DFT results

| compound | space group | system | functional | remark | volume [Å³ per atom] | experiment |
|---|---|---|---|---|---|---|
| Ga2Al2NP3 | Fmm2 | - | GFN1-xTB (tight binding) | - | 19.3 | - |
| Sb3N5 | Imm2 | - | PET-OMat-S (machine-learned potential) | doubtful: it relaxed to a cell whose proportions differ from the given one's by over 8% | 14.0 | - |
| YAlO3 | Imma | - | r2SCAN meta-GGA | - | 10.1 | YAlO3 (P63/mmc): volume = 12.34 Å³/atom (diffraction) |
| rhombohedral AlF3 | - | at 4 GPa | PET-OMAD-S+D3(BJ) (machine-learned potential) | - | 9.8 | AlF3 (R-3c) at ambient pressure: volume = 10.92 Å³/atom (diffraction) |
| ZrMoRu2N2 | P4mm | - | GGA-PBEsol | - | 12.6 | - |
| SrLuGaO4 | I4mm | - | GGA-PBE | - | 12.6 | - |
| Ta3NbO10 | Pmm2 | -1% biaxial strain in the (100) plane | GGA-PBEsol | - | 12.1 | - |
| TiSnS3Se | P3m1 | -3% biaxial strain in the (0001) plane | PBE+D3(BJ) | - | 20.2 | - |
| rock-salt AgBr | - | at 1.5 GPa | GFN1-xTB (tight binding) | - | 24.5 | AgBr (Fm-3m) at ambient pressure: volume = 24.04 Å³/atom (diffraction) |
| Ga2AlP3 | Imm2 | - | SevenNet-l3i5 (machine-learned potential) | - | 20.8 | - |
| Au3NiCu4Sn4 | Amm2 | - | GGA-PBEsol | - | 16.9 | - |
| TaVC2 | P-6m2 | - | PET-OMAD-S (machine-learned potential) | - | 9.8 | - |